We ran PBEsol on intermetallic Sc2ZrZn6 (space group P6/mmm, No. 191) and found that its density of states N(E) averaged over approximately EF ± 0.2 eV is 0.747 states/eV per atom, its Hill-averaged shear modulus GH is 62.41 GPa, its Young's modulus (Voigt–Reuss–Hill average) is 153.8 GPa, its elastic stiffness c11 is 207.3 GPa, its elastic stiffness c12 is 50.54 GPa and its elastic stiffness c13 is 60.74 GPa.

We ran r2SCAN+rVV10 on 1T-nickel ditelluride (space group P-3m1, No. 164) and found that its density of states N(E) averaged over approximately EF ± 0.2 eV is 0.507 states/eV per atom and its mean Fermi speed is 5.816 10⁵ m/s.

We ran SCAN on AlB2-type tantalum diboride (space group P6/mmm, No. 191) and found that its density of states N(E) averaged over approximately EF ± 0.2 eV is 0.324 states/eV per atom and its mean Fermi speed is 9.224 10⁵ m/s.

We ran r²SCAN on intermetallic BaPdAlIn (space group R3m, No. 160) (in the BaPdZnIn lattice) and found that its density of states N(E) averaged over approximately EF ± 0.2 eV is 0.707 states/eV per atom and its mean Fermi speed is 4.054 10⁵ m/s.

We ran MS0 on Ba2Pd3P (space group Pmm2) and found that its density of states N(E) averaged over approximately EF ± 0.2 eV is 0.486 states/eV per atom.

We ran LDA on intermetallic TaMo4 (space group I4/m, No. 87) (+3.6% biaxial (001) strain at constant perpendicular cell length) and found that its density of states N(E) averaged over approximately EF ± 0.2 eV is 0.533 states/eV per atom.

When intermetallic NiCuZnAl (space group F-43m, No. 216) is calculated with r2SCAN+rVV10, the density of states N(E) averaged over approximately EF ± 0.2 eV is 0.316 states/eV per atom and the mean Fermi speed is 9.585 10⁵ m/s.

When intermetallic Pd2In3 (space group P-3m1, No. 164) (under uniaxial strain of -1% in the [11-20] direction) is calculated with TASK, the density of states N(E) averaged over approximately EF ± 0.2 eV is 0.259 states/eV per atom.

We ran r²SCAN on intermetallic TiCo5 (space group Cmmm, No. 65) (remark: doubtful) and found that its density of states N(E) averaged over approximately EF ± 0.2 eV is 0.650 states/eV per atom, its spin polarisation near the Fermi level is -52.66 % and its largest atomic spin magnetic moment is 1.780 Bohr magnetons.

When the hafnium carbide Hf3C2 (space group R-3m, No. 166) is calculated with rev-vdW-DF2, the density of states N(E) averaged over approximately EF ± 0.2 eV is 0.491 states/eV per atom.

We ran PBEsol+SOC on YW2B6 (space group P6/mmm) and found that its density of states N(E) averaged over approximately EF ± 0.2 eV is 0.430 states/eV per atom.

We ran revTPSS on Cu2 S3 Te1 V1 (space group Cm, No. 8) (+1.5% biaxial (001) strain at constant perpendicular cell length) and found that its density of states N(E) averaged over approximately EF ± 0.2 eV is 0.562 states/eV per atom.

When niobium monoselenide (NbSe) (space group P63/mmc, No. 194) is calculated with LDA, the density of states N(E) averaged over approximately EF ± 0.2 eV is 0.718 states/eV per atom and the mean Fermi speed is 5.037 10⁵ m/s.

We ran rev-vdW-DF2 on Bi1 Cd4 P2 Rb1 (space group R-3m, No. 166) and found that its density of states N(E) averaged over approximately EF ± 0.2 eV is 0.161 states/eV per atom.

When trivanadium silicide (V3Si) (space group P4/mmm, No. 123) is calculated with r²SCAN, the density of states N(E) averaged over approximately EF ± 0.2 eV is 0.861 states/eV per atom, the mean Fermi speed is 2.476 10⁵ m/s, the polarization-averaged intraband plasma energy is 3.516 eV, the basal-plane Drude plasma energy ħω_p is 3.515 eV, the intraband plasma frequency ωp (E ∥ c) is 3.518 eV and the orientation-averaged ρλ product is 10.95 10⁻¹⁶ Ω m². In the lab, V3Si (Pm-3n) shows a plasma energy of 3.4 eV (Drude fit to optical constants).

When niobium gallium carbide MAX phase (+1.5% equibiaxial strain in (0001)) is calculated with PBEsol, the density of states N(E) averaged over approximately EF ± 0.2 eV is 0.439 states/eV per atom, the strain energy Es is 6.050 meV atom⁻¹ and the average in-plane stress (tensile positive) is 4.346 GPa.